cubic TaN(100)/orthorhombic LaAsTe(101) interface | r2SCAN+rVV10 with HSE06 band edges (remark: this method failed a lab check: a barrier's change between two metals on one substrate) | p-type Schottky barrier height 0.27 eV
Ba3(PO4)2 [R-3m], interstitial Li | r2SCAN with HSE06 band edges (remark: further charges may be stable) | luminescence band width at 300 K for capture of a hole by the defect with charge 0 0.52 eV
triclinic C38H20N4O2 [P-1] | r2SCAN+rVV10 shifted to the HSE06 gap | linear absorption coefficient (direct transitions, 589 nm) 38 per μm
triclinic Ga2HgI6Li2 [P-1] | r2SCAN+rVV10 | EFG tensor eigenvalue V_zz for Hg -81.5 ×10²¹ V/m² | EFG asymmetry (Hg) 0.08
Cu3TiO4 [C2/m] | HSE06 | calculated E_g^dir 2.33 eV
monoclinic Au2F5 [C2/c] | r2SCAN shifted to the HSE06 gap | linear absorption coefficient (direct transitions, 589 nm) 19 per μm
tetragonal FeMnRh6 [P4/mmm] | r2SCAN+SOC | magnetocrystalline anisotropy constant -0.96 MJ/m³ | MAE -0.33 meV per magnetic atom
MnCo [P4/nmm] | r2SCAN | enthalpy of formation -0.13 eV per atom
orthorhombic Cu2GeHgS2Se2 [Fmm2], p-type conduction | HSE06+SOC | maximum power factor divided by relaxation time at 300 K 13 ×10¹⁰ W/(m K² s) | maximum power factor divided by relaxation time at 600 K 41 ×10¹⁰ W/(m K² s) | maximum power factor divided by relaxation time at 900 K 71 ×10¹⁰ W/(m K² s)
monoclinic F5FePb [C2/c] | r2SCAN+SOC | orbital magnetic moment of iron with spins along the b axis 0.012 μ_B | Fe orbital magnetic moment (spin quantization axis along [1 0 0.24]) 0.011 μ_B
a-SnO2, Ni-for-Sn substitution (Ni_Sn) | HSE06 (remark: this method missed its lab check; a learned potential made the glass) | spread (1σ) across sites of the vertical defect level above E_v for charge -2 to -1 0.43 eV
RbFeMo2O8 [P-3m1] | LDA | spin magnetic moment of Fe 0.81 μ_B [experiment: RbFeMo2O8 (P-3): ordered moment = 3.9 μB (for Fe, 2 K, neutron diffraction)]
monoclinic CoMgO12P4 [C2/c], 300 K | r2SCAN+U | median mean free path of heat-carrying phonons 21 nm | median τ of heat-carrying phonons 5.7 ps
hexagonal AuC3V4 [P63/mmc] | r2SCAN | EFG tensor eigenvalue V_zz for Au -16.3 ×10²¹ V/m² | EFG asymmetry (Au) 0.00 | absolute value of the nuclear quadrupole coupling constant of gold 216 MHz | frequency of the uppermost Au NQR line 108 MHz
tetragonal LiPt6V [P4/mmm] | r2SCAN | EFG tensor eigenvalue V_zz for V 0.24 ×10²¹ V/m² | absolute value of the nuclear quadrupole coupling constant of vanadium 0.306 MHz | frequency of the uppermost V NQR line 0.066 MHz
orthorhombic B2C2Mg [Cmce], N-for-C substitution (N_C), 8e site (0.25, 0.43, 0.25) | HSE06 | transition level ε(+1/0) measured from the VBM 1.84 eV
tetragonal AuGa [I4/mcm], 197Au Mössbauer parameters | r2SCAN | quadrupole splitting (QS) at the Au site 4.11 mm/s | EFG tensor eigenvalue V_zz for Au 38.5 ×10²¹ V/m² | EFG asymmetry (Au) 0.18
Ba3ZnRuIrO9 [P-3m1] | HSE06 | calculated E_g^dir 1.34 eV
monoclinic Ni2Pt8Zn [C2/m] | r2SCAN+SOC | magnetocrystalline anisotropy constant 3.56 MJ/m³ | MAE 1.8 meV per magnetic atom | magnetic anisotropy field H_K 34 T | magnetic hardness parameter 7.92 | theoretical maximum energy product 14 kJ/m³
monoclinic ordered GeTe0.8Se0.2 [C2/m], electrons in the conduction band | r2SCAN+SOC (remark: The undoped crystal's own electrons and holes change the coefficient by 10 μV/K or more up to 10¹⁸ per cm³ at 300 K, up to 10¹⁹ at 600 K and up to 10²⁰ at 900 K, and the second set's often at heavier doping and lower temperature too. Those values, of which some even have their sign reversed, hang on the gap, and on giving electrons and holes the same relaxation time. r2SCAN usually makes a gap too narrow. HSE06 gives these bands a gap of 0.27 eV) | thermopower S with 1e+18 carriers/cm³ at 600 K 51 μV/K | thermopower S with 1e+20 carriers/cm³ at 600 K -232 μV/K | thermopower S with 1e+21 carriers/cm³ at 600 K -117 μV/K
orthorhombic La4N2P [Cmcm] | r2SCAN | EFG asymmetry (P) 0.29 | EFG asymmetry (N) 0.07
orthorhombic IrMgSr [Pnma], 193Ir Mössbauer parameters | r2SCAN | quadrupole splitting (QS) at the Ir site -1.77 mm/s | EFG tensor eigenvalue V_zz for Ir -11.4 ×10²¹ V/m² | EFG asymmetry (Ir) 0.12
monoclinic Br6PaPu [C2/m] | r2SCAN+rVV10 | protactinium 6d density of states at the Fermi energy per eV per protactinium atom 0.13 | protactinium 5f density of states at the Fermi energy per eV per protactinium atom 1.51 | plutonium 6d density of states at the Fermi energy per eV per plutonium atom 0.14 | plutonium 5f density of states at the Fermi energy per eV per plutonium atom 1.95 | bromine 4p density of states at the Fermi energy per eV per bromine atom 0.014
Ti4IrC2 [Cmcm], 193Ir Mössbauer spectrum | r2SCAN | quadrupole splitting (QS) at the Ir site -4.23 mm/s | EFG tensor eigenvalue V_zz for Ir -27.3 ×10²¹ V/m² | EFG asymmetry (Ir) 0.17